Calculated properties

Ag₂SbTe [P6̄m2, No. 187] / WC / E_f: 0.0 eV atom⁻¹
barium calcium zinc selenide (BaCaZnSe₃) [Cmcm, No. 63] / r2SCAN / harmonic mean of the directional hole effective masses: 0.513 m0
γ-silicon nitride [Fd3̄m, No. 227], applied [001]–[110] shear of +1.8% / r2SCAN+D3(BJ) (remark: without LO-TO splitting) / highest Γ-point phonon frequency: 995 1/cm [experimental value: unstrained Si3N4 (beta, P63/m): highest zone-centre phonon = 1045 cm⁻¹ (ceramic, 300 K, micro-Raman)]
magnesium tin telluride (MgSn₂Te₃) [P3̄m1, No. 164] / BLYP / atomic volume: 34 Å^3/atom
CaAuAs [P63mc] / r2SCAN (remark: doubtful) / E_f: -1.0 eV atom⁻¹
tin(IV) sulfide [Fd3̄m, No. 227], applied [001]–[110] shear of +1.8% / PBEsol (remark: doubtful) / mean high-frequency relative permittivity: 7.322 / mean long-wavelength refractive index: 2.706 [experimental value: unstrained SnS2 (P-3m1): electronic permittivity = 7.6 (in the basal plane), refractive index = 2.16 (at 589 nm, least principal value)]
Ga₂SSe₂ [I4₁md, No. 109] / r2SCAN+D4 / electron effective mass m*: 0.24 m0
barium nickel tin germanide (BaNiSnGe₂) [I4mm, No. 107] / PBEsol (remark: without LO-TO splitting) / highest Γ-point phonon frequency: 207 1/cm
strontium scandium hafnium oxide (SrSc₂HfO₆) [P3̄m1, No. 164] / r2SCAN (remark: without LO-TO splitting) / highest Γ-point phonon frequency: 810 1/cm
Sr₆Te₄SSe [C2/m, No. 12] / r2SCAN (remark: doubtful) / electron effective mass m*: 0.39 m0
HgZnSn2P4 [I-4] / PBEsol (remark: doubtful: the gap is so narrow that the bands may be inverted) / harmonic mean of the directional hole effective masses: 0.060 m0
Hf₂SiGeO₈ [C222, No. 21] / PBEsol / atomic volume: 12 Å^3/atom
yttrium cobalt palladium carbide (Y₂CoPdC) [P4/mmm, No. 123] / PBEsol / electrical resistivity at 300 K: 13 μΩ-cm
TiMo2SiC4 [P3m1] / r2SCAN / theoretical density: 5.409 g/cm^3 / mean nearest-neighbor separation: 1.964 Å / a-axis lattice constant: 3.380 Å / c-axis length: 9.804 Å / Ti-site bond length averaged over the 4 nearest neighbours: 2.049 Å
Ag-Zn-Al compound Ag₂Zn₃Al [R3̄m, No. 166] / PET-MAD-S 1.6 (machine-learned potential) / E_f: 0.0 eV atom⁻¹
WVGe₂Si₂ [C2/m, No. 12] / r2SCAN+D3(BJ)+SOC / density of states within about 0.2 eV of the Fermi energy: 0.325 states/eV per atom
Ag2Ga2SeSTe2 [C2], +0.5% biaxial strain in the (001) plane / r2SCAN / calculated VBM–CBM gap: 1.0 eV
Mg-Pd-Zn compound MgPdZn [Amm2, No. 38] / HISS / calculated VBM–CBM gap: 0.0 eV
yttrium gold fluoride (YAuF₆) [R3̄, No. 148] / PBEsol (remark: without LO-TO splitting) / highest Γ-point phonon frequency: 574 1/cm
Ca3SeC3 [P-6m2], -0.75% uniaxial strain along [0001] / SevenNet-l3i5 (machine-learned potential) / atomic volume: 19 Å^3/atom
Cd₄SSe₂Te [R3m, No. 160] / HSE06 / atomic volume: 30 Å^3/atom
ordered PbGe₁.₅Si₁.₅ [Amm2, No. 38] / PBEsol / bulk elastic modulus: 58 GPa
PdBaTe₂O₆ [C2/c, No. 15] / PBEsol (remark: without LO-TO splitting) / highest Γ-point phonon frequency: 767 1/cm
tungsten diselenide [R3m, No. 160], using the WS₂ cell parameters / rVV10 / calculated VBM–CBM gap: 0.7 eV [experimental value: WSe2 (phase not stated): band gap = 1.2 eV (indirect, bulk, p-type)]